## Na3IF2 (P-3m1)
PET-MAD-S 1.6 (machine-learned potential) results
volume: 18.4 Å^3/atom

## TaAlB (Cmcm)
SG4 results
volume: 12.4 Å^3/atom

## KS (potassium sulfide) (P6̄m2)
PET-MAD-S 1.6 (machine-learned potential) results
volume: 30.3 Å^3/atom

## Cs₂HfBr₆ (cesium hafnium bromide) (R3̄m)
PBEsol results
volume: 34.8 Å^3/atom

## As1 B2 Ga2 P3 (Pm)
PBEsol results
volume: 16.0 Å^3/atom

## In4PAsSb2 (Pmm2)
r²SCAN+D3(BJ) results
volume: 30.5 Å^3/atom

## Br2 Cl4 Hf1 K2 (I4/m)
r²SCAN+D3(BJ)-ATM results
volume: 29.0 Å^3/atom

## AgCd₂AlS₄ (silver cadmium aluminum sulfide) (I4̄2m)
AM05 results
volume: 22.9 Å^3/atom

## Nb-Ni-Sn compound NbNiSn (F4̄3m)
HSE12s results
volume: 17.4 Å^3/atom

## Ge1 O1 Sr3 (Imma)
r2SCAN results
volume: 25.7 Å^3/atom
experiment: Ge1 O1 Sr3 (Pnma): volume 25.73 Å³/atom (diffraction)

## C5 Si2 Ti1 W2 (R3m), +1% uniaxial strain along [0001]
r2SCAN results
volume: 11.9 Å^3/atom

## Al2B2N2SbAs (Cm)
PBEsol results
volume: 13.3 Å^3/atom

## CdPb₃Ga₄O₁₀ (cadmium lead gallium oxide) (P1)
r2SCAN results
volume: 15.1 Å^3/atom

## CdTe (R3m)
PET-OMAD-S+D3(BJ) (machine-learned potential) results
volume: 33.0 Å^3/atom
experiment: CdTe (F-43m): volume 34.01 Å³/atom (diffraction)

## Ag2 Ge1 Hg1 Te4 (I4̄)
HSE06 results
volume: 32.4 Å^3/atom

## C6 Cr1 Si2 W3 (P3m1)
HSE06 results
volume: 11.7 Å^3/atom